* MnCoZn2 [I4/mmm], P = 6 GPa: DFT-r2SCAN atomic volume 12.2 Å3/atom
* CoPt6In [P4/mmm]: DFT (LDA) (remark: not the ground state) magnetic moment per atom 0.36 μ_B/atom
* In3Al2PSb4 [Cm]: DFT-PBEsol (remark: without LO-TO splitting) ω_max(Γ) 388 cm-1
* CuGePSe [R3m], (10-10) biaxial strain, ε = +0.75%: r²SCAN-L near-Fermi-level density of states (DOS, window half-width ≈ 0.2 eV) 0.154 states/eV per atom, average Fermi velocity 3.670 10⁵ m/s
* PbGe2Si5 [Pmm2], +2.4% uniaxial strain along [001], other dimensions held: GFN1-xTB (tight binding) strain energy Es 4.360 meV/atom, axial stress under uniaxial loading (tensile positive) 2.302 GPa
* Y2C3N6 [C2/m], (001) plane strained biaxially by +2.4%, remaining dimensions unchanged: DFT-PBEsol strain energy Es 8.087 meV/atom, average in-plane normal stress (+ tensile, − compressive) 4.356 GPa
* CO2 [P4_2/mnm], P = 2 GPa: r²SCAN+D4 atomic volume 12.0 Å3/atom [experiment: CO2 (Pa-3) at ambient pressure: volume = 14.82 Å³/atom (150 K, diffraction)]
* AsInPbCl6 [P312]: DFT-HSE06 formation energy -0.86 eV per atom
* Ca2AgSbS4 [Imma], ordering with Imma symmetry, 62% of pairs unlike: LDA (VWN) (remark: doubtful: it includes the strain energy of another functional's geometry) total-energy difference E − E(ordered P2/m) -21.41 meV/atom
* CaMoO4 [P4/nbm]: DFT-HSE06 theoretical band gap Eg 4.54 eV [experiment: CaMoO4 (tetragonal scheelite, I41/a): band gap = 4.5 eV (single crystal, optical absorption)]
* Nb2Co3Cu [R-3m], (10-10) biaxial strain, ε = -2%: DFT-r2SCAN atomic volume 12.4 Å3/atom
* ordered GaP0.75As0.25 [I-42m]: DFT-r2SCAN optical transition energy (median) 4.721 eV
* Mg2MoN3 [C2/c]: PBEsol+DMFT max. long-lived d moment (PM state) 0.052 Bohr magnetons, instantaneous d-shell moment (maximum over sites) 1.672 Bohr magnetons, m*/m_band 1.110
* Nb7Sn [I4/mmm]: DFT-r2SCAN near-Fermi-level density of states (DOS, window half-width ≈ 0.2 eV) 1.137 states/eV per atom
* CsTlCu2I4 [I222]: DFT-PBEsol formation energy -0.68 eV per atom
* Cs2RbKCd4P4 [C2/m], (010) biaxial strain, ε = +2%: PET-OMat-S (machine-learned potential) atomic volume 33.0 Å3/atom
* Co2NiAl3 [P3m1]: DFT-PBEsol theoretical band gap Eg 0.00 eV
* Pb2CuWO6 [C2/m]: WC magnetic moment per atom 0.00 μ_B/atom
* CdSiP2 chalcopyrite, (001) biaxial strain, ε = -0.75%: TASK average electron effective mass 0.34 mₑ
* CdH12TeO9 [R3], P = 3 GPa: DFT-HSE06 theoretical direct band gap 5.969 eV
* SrAuGe2 [Cmcm]: DFT (LDA) (remark: doubtful: it includes the strain energy of another functional's geometry) formation energy -0.58 eV per atom
* Ag4CuNiSn2 [Pm]: LAK (remark: doubtful: it includes the strain energy of another functional's geometry) formation energy 0.20 eV per atom
* WTi2Si2C5 [R3m], P = 7.5 GPa: DFT-r2SCAN near-Fermi-level density of states (DOS, window half-width ≈ 0.2 eV) 0.319 states/eV per atom
* V3As2 [P4/m], (110) biaxial strain, ε = -4.5%: DFT-PBEsol near-Fermi-level density of states (DOS, window half-width ≈ 0.4 eV) 0.830 states/eV per atom, spin polarization P close to the Fermi level 6.42 %, largest local magnetic moment (spin contribution) 0.615 Bohr magnetons, strain energy Es 57.24 meV/atom, average in-plane normal stress (+ tensile, − compressive) -14.70 GPa
* Ba2SrCl6 [P-62m]: DFT-HSE06 bulk modulus 37 GPa
* Fe3Ir [P4/mmm], (001) biaxial strain, ε = +3.6%: PBEsol+SOC near-Fermi-level density of states (DOS, window half-width ≈ 0.2 eV) 0.800 states/eV per atom, largest local magnetic moment (spin contribution) 2.731 Bohr magnetons, max. abs. orbital moment on a single atom 0.101 Bohr magnetons
* V6MnCo [Cmmm], P4/mmm ordering: HISS theoretical band gap Eg 0.00 eV
* PuSi [Pnma]: DFT-PBEsol atomic volume 20.9 Å3/atom [experiment: volume = 21.85 Å³/atom (diffraction)]
* KBaTa2O6 [Fm-3m]: DFT-PBEsol bulk modulus 201 GPa
* HfZrI4Cl2 [C2], -1% biaxial strain in the (001) plane: DFT (LDA) strain energy Es 0.835 meV/atom, average in-plane normal stress (+ tensile, − compressive) -0.302 GPa
* Sc2IrCo [I4_1/amd]: optPBE-vdW (remark: doubtful: it includes the strain energy of another functional's geometry) energy per atom referenced to the P4/mmm-ordered phase with 67% unlike pairs 2.231 meV/atom
* Sc6O [P-31m]: DFT-HSE06 (remark: doubtful: it includes the strain energy of another functional's geometry) formation energy -0.88 eV per atom